| compound | symmetry | case | method | remark | result | experiment |
|---|---|---|---|---|---|---|
| BaGeCO | P3m1, No. 156 | - | r²SCAN+rVV10 | - | atomic volume 20.2 Å3/atom | - |
| Mo2TiNbN4 | Pmmm | - | PBEsol | - | D_calc 8.158 g/cm³; mean nearest-neighbour distance 2.123 Å; a-axis lattice constant 3.025 Å; b 4.297 Å; c-axis lattice parameter 6.088 Å; average distance from the Mo site to its 6 nearest neighbors 2.147 Å | - |
| EuSnNP | P3m1 | - | PBE | - | atomic volume 23.3 Å3/atom | - |
| Pt3Al4 | C2/m | - | revPBE | doubtful: it includes the strain energy of another functional's geometry | formation energy -0.71 eV per atom | - |
| Pb2TiHfO6 | P4/mmm, No. 123 | under 4 GPa pressure | GLLB-SC | doubtful | electron effective mass m* 0.95 m_e | - |
| PbSi2N4 | Pm, No. 6 | under 10 GPa pressure | PBEsol | - | computed Eg (direct) 0.678 eV | - |
| CuCoNi2Al4 | Pmmm, No. 47 | +2% uniaxial deformation along [010] | PBEsol | - | atomic volume 11.9 Å3/atom | - |
| Ru3Si2 | P-6m2, No. 187 | at the lattice parameters of Ru3Ge2 | r²SCAN+rVV10 | - | density of electronic states g(E) within roughly 0.2 eV on either side of the Fermi level 1.014 states/eV per atom | - |
| RbK5Cl6 | C2/m | +2.25% biaxial strain in the (100) plane, other dimensions held | PBEsol | - | electron effective mass m* 0.44 m_e | - |
| YInF6 | P4/mmm, No. 123 | - | PBEsol | - | formation energy -3.28 eV per atom | - |
| MgPd2In | Fm-3m, No. 225 | - | PBE | - | N(EF) 0.387 states/eV per atom; Fermi velocity averaged over the Fermi surface 9.478 10⁵ m/s | - |
| Ag3AsS3 | C2/c | -3% uniaxial strain along [001] | HSE06@PBE | - | computed band-gap energy 2.62 eV | unstrained Ag3AsS3 (proustite, R3c): band gap 1.85 eV (powder, diffuse reflectance spectroscopy) |
| KLaHf2O6 | Amm2, No. 38 | - | SevenNet-l3i5 (machine-learned potential) | - | atomic volume 14.1 Å3/atom | - |
| Fe2CoPt | Cmcm, No. 63 | sheared by +1.5% between the [010] and [100] axes | LDA | - | density of electronic states g(E) within roughly 0.2 eV on either side of the Fermi level 0.873 states/eV per atom; degree of spin polarisation around EF -46.36 %; largest local spin magnetic moment μ_spin 2.685 μB | - |
| β-NaFeO2-type ZnGeN2 | - | -1.2% (001) biaxial strain | CHGNet 0.3.0+D3(BJ) (machine-learned potential) | - | strain-induced change in total energy 2.667 meV atom⁻¹; ⟨σ∥⟩ (tension positive) -3.177 GPa | - |
| Co2NCl | P3m1, No. 156 | - | PBEsol | - | atomic volume 12.4 Å3/atom | - |